BeHg₄Se₅ (I-4) by DFT (r2SCAN) => average volume per atom 26 A^3/atom
HfNbSb (I4/mmm) by DFT (r2SCAN) => average volume per atom 21 A^3/atom
Au₂BaO₄ (I4₁/a) by DFT (r2SCAN) => average volume per atom 15 A^3/atom; vs experiment: volume 15.14 Å³/atom (diffraction)
Cu₄MgSb (F-43m) by DFT (r2SCAN) => average volume per atom 15 A^3/atom
PtScSr (P4/nmm) by DFT (r2SCAN) => average volume per atom 27 A^3/atom
B₄Mg₁₀O₂₀SnTi (C2/m) by hybrid DFT (HSE06) => average volume per atom 10 A^3/atom
ZnIn4P4S (R3m) by r²SCAN+rVV10 => average volume per atom 24 A^3/atom
OsReTi₂ (Fm-3m) by r²SCAN+rVV10 => average volume per atom 15 A^3/atom